Computed values

According to PBEsol, α-GeTe (R3m) has a theoretical band gap of 0.4 eV. As measured, GeTe (R3m) has a band gap of 0.6 eV (distorted rock salt). According to PBEsol, AlGaAs₂ (P3m1) has an atomic volume of 23 A^3/atom. According to PBE, Ni2PCl (P-4m2) has a unit-cell edge length a of 3.109 Å, a lattice parameter c of 6.589 Å, a D_calc of 4.793 g cm⁻³, a mean nearest-neighbour distance of 2.215 Å, a shortest P–X distance (X in the first shell) of 2.163 Å and a longest P bond length in the first coordination shell of 2.163 Å. According to r²SCAN, GaAlAsSb (Pmm2) has an atomic volume of 26 A^3/atom. According to PBEsol, Fe6GeSi (P4/mmm) (+1% biaxial strain in the (001) plane) has an average DOS within approximately ±0.2 eV of the Fermi level of 0.812 states/eV per atom, a degree of spin polarisation around EF of -61.09 %, a maximum local spin moment of 2.175 Bohr magnetons, a strain energy per atom of 0.782 meV/atom and a mean in-plane stress σ∥ (positive = tensile) of 1.040 GPa. At the LDA level, Pt₂SSe₃ (Cm) (biaxial ε∥ = -1.6%, (100) plane) shows a strain energy per atom of 5.408 meV/atom and a mean in-plane stress σ∥ (positive = tensile) of -2.874 GPa. At the WC level, Si₄Sn₃Ge (P-43m) shows an average DOS within approximately ±0.2 eV of the Fermi level of 0.022 states/eV per atom. According to SevenNet-l3i5 (machine-learned potential), Bi4PO4I (C2/m) has a lowest zone-center optical phonon frequency (negative if imaginary) of 25.35 cm⁻¹. According to PBE, La3FeAl2O9 (P4/mmm) (+1.5% uniaxial strain along [001]) has a ⟨ε⊥⟩ of -0.383 %. At the PBE level, WTi₂VO₈ (Pmmm) ([100] axis strained by -1.5%, remaining dimensions unchanged) shows an average DOS within approximately ±0.4 eV of the Fermi level of 0.476 states/eV per atom, a degree of spin polarisation around EF of 50.87 %, a maximum local spin moment of 1.239 Bohr magnetons, a strain energy per atom of 3.207 meV/atom and a σ_uniaxial (tensile > 0) of -5.863 GPa. At the LDA level, Cd₅Zn₅S₂Te₈ (Cm) (biaxial ε∥ = +1%, (100) plane) (remark: doubtful: the gap is so narrow that the bands may be inverted) shows a directional harmonic mean hole mass ⟨1/mh*⟩⁻¹ of 0.153 m_e. At the PET-OMat-S (machine-learned potential) level, a freestanding sheet of indium monotelluride (-1% equibiaxial in-plane strain) shows a strain energy per atom of 1.403 meV/atom and a mean normal membrane stress (tension positive) of -0.546 N/m.